First-principles data

PBEsol gives BaSr<sub>2</sub>SnO (barium strontium tin oxide) (P4/mmm) an atomic volume of 28 Å³ per atom.

r²SCAN gives Ba<sub>2</sub>LaCoO<sub>6</sub> (barium lanthanum cobalt oxide) (Fm-3m) ((001)-plane biaxial strain: -1%) an atomic volume of 14 Å³ per atom.

PET-OMat-S (machine-learned potential) gives Ca<sub>2</sub>Au<sub>4</sub>GaGe<sub>3</sub> (calcium gold gallium germanide) (P-4m2) an atomic volume of 21 Å³ per atom.

PBEsol gives LuBiC3N6 (R3) an atomic volume of 16 Å³ per atom.

LDA gives CH<sub>3</sub>Cl (Cmc2<sub>1</sub>) (at 3 gigapascals) an atomic volume of 9 Å³ per atom.

PBEsol gives RuAsSe (P2<sub>1</sub>) ((001)-plane biaxial strain: +1%) an atomic volume of 18 Å³ per atom.

r²SCAN predicts that SnSTe (I212121) has an atomic volume of 35 Å³ per atom.

PBEsol gives B20 CoSi ((110)-plane biaxial strain: +1.5%) an atomic volume of 11 Å³ per atom.

PET-OMat-S (machine-learned potential) predicts that intermetallic Hf<sub>4</sub>Ir<sub>2</sub>Co (R-3m) has an atomic volume of 19 Å³ per atom.

rMS-RPBEl gives Ba<sub>2</sub>Au<sub>3</sub>Sn<sub>4</sub>As (barium gold tin arsenide) (P-4m2) an atomic volume of 27 Å³ per atom.

PET-OMAD-S (machine-learned potential) gives ordered Rb<sub>0.5</sub>K<sub>0.5</sub>HSO<sub>3</sub> (P1) (uniaxial strain ε = -1.5% along [001]) an atomic volume of 14 Å³ per atom.

PBEsol predicts that cubic perovskite FeBaO<sub>3</sub> (uniaxial strain ε = -1.2% along [111]) has an atomic volume of 12 Å³ per atom. In the lab, unstrained FeBaO3 (R3m) shows a volume of 13.08 Å³/atom (293 K, diffraction).

PET-OMat-S (machine-learned potential) predicts that NbHf<sub>3</sub>C<sub>2</sub>Si<sub>2</sub> (P3m1) has an atomic volume of 15 Å³ per atom.

PET-OMat-S (machine-learned potential) gives intermetallic W<sub>5</sub>Co (Cmmm) an atomic volume of 15 Å³ per atom.

SCAN+rVV10 predicts that ScTiN (scandium titanium nitride) (P-6m2) (at 10 gigapascals) has an atomic volume of 13 Å³ per atom.

PET-MAD-S 1.6 (machine-learned potential) predicts that intermetallic CdHf<sub>2</sub>Mo (P4/mmm) has an atomic volume of 20 Å³ per atom.

SevenNet-l3i5+D3(BJ) (machine-learned potential) gives Ga<sub>2</sub>Mg<sub>2</sub>Te<sub>2</sub>Se<sub>3</sub> (P-3m1) an atomic volume of 25 Å³ per atom.

r²SCAN gives Mg4RhPd2Ag (R-3m) (+2% biaxial strain in the (0001) plane) an atomic volume of 16 Å³ per atom.

GFN1-xTB (tight binding) predicts that Ga<sub>4</sub>BPAs<sub>4</sub> (Imm2) has an atomic volume of 21 Å³ per atom.

r²SCAN gives intermetallic NbAu<sub>6</sub>Ag (C2/m) (uniaxial strain ε = -3.6% along [001]) an atomic volume of 17 Å³ per atom.

r²SCAN predicts that CaInCuS<sub>3</sub> (calcium indium copper sulfide) (Cmcm) has an atomic volume of 20 Å³ per atom.

r²SCAN gives Zr<sub>4</sub>TlCdC<sub>2</sub> (zirconium thallium cadmium carbide) (P-6m2) an atomic volume of 18 Å³ per atom.

OFR2 gives LaRe<sub>2</sub>B<sub>2</sub> (lanthanum rhenium boride) (I4/mmm) an atomic volume of 17 Å³ per atom.

r²SCAN+D3(BJ) gives C<sub>46</sub>H<sub>44</sub>N<sub>6</sub>Se<sub>2</sub> (P-1) an atomic volume of 10 Å³ per atom.